Compound & Space group & Case & Theory & Remark & Result & experiment \\
\hline
HfPtSi & F-43m & -1.2% biaxial strain in the (001) plane & DFT (PBEsol) & - & K$_0$ 182 GPa & - \\
rock-salt magnesium oxide & - & +2.25% shear deformation between [001] and [110] & hybrid DFT (HSE06) & - & calculated smallest direct gap 6.341 eV & unstrained MgO (magnesia, Fm-3m): band gap = 7.8 eV \\
MoVHfC$_2$ & No. 160 & - & DFT (r2SCAN) & - & calculated energy band gap 0.00 eV & - \\
Al$_3$ScN$_4$ & No. 156 & keeping the GaAl$_3$N$_4$ lattice & DFT (PBEsol) & - & calculated smallest direct gap 2.959 eV & - \\
chalcopyrite LiInTe2 & I-42d & - & DFT (PBEsol) & - & average volume per atom 32.4 Å³/atom & - \\
NaNCO & No. 160 & - & MS2 & - & average volume per atom 14.0 Å³/atom & volume = 13.93 Å³/atom (diffraction) \\
NbRuRhGa & P4mm & - & DFT (PBEsol) & - & density of states N(E) averaged over approximately E$_F$ ± 0.2 eV 0.675 states/eV per atom; mean Fermi velocity ⟨v$_F$⟩ 3.911 10⁵ m/s; Voigt–Reuss–Hill shear modulus 77.82 GPa; Hill-averaged Young's modulus 210.0 GPa; second-order elastic constant C$_{11}$ 313.9 GPa; second-order elastic constant C$_{12}$ 171.0 GPa & - \\
otavite (cadmium carbonate) & No. 167 & - & DFT (PBEsol) & - & average volume per atom 11.5 Å³/atom & volume = 11.39 Å³/atom (diffraction) \\
gallium(III) sulfide & No. 167 & - & DFT (PBEsol) & - & second-order elastic constant C$_{33}$ 157.9 GPa; second-order elastic constant C$_{44}$ 21.69 GPa; isotropic Poisson ratio (VRH) 0.348; longitudinal sound speed in the polycrystalline material 5.615 km s⁻¹; transverse sound velocity v$_t$ of the polycrystalline aggregate 2.709 km s⁻¹; θ$_D$ from elastic constants 346.4 K & - \\
Al$_3$GaN$_4$ & No. 115 & - & PBE+D4 & - & average volume per atom 10.7 Å³/atom & - \\
Nb2TaRu3 & P4/mmm & - & DFT (PBEsol) & - & density of states N(E) averaged over approximately E$_F$ ± 0.2 eV 0.990 states/eV per atom; Voigt–Reuss–Hill shear modulus 67.34 GPa; Hill-averaged Young's modulus 185.6 GPa; second-order elastic constant C$_{11}$ 367.0 GPa; second-order elastic constant C$_{12}$ 192.3 GPa; second-order elastic constant C$_{13}$ 211.1 GPa & - \\
Al$_2$W$_4$CN & No. 164 & - & PET-MAD-S 1.6 (machine-learned potential) & without LO-TO splitting & ω$_{max}$(Γ) 705 1/cm & - \\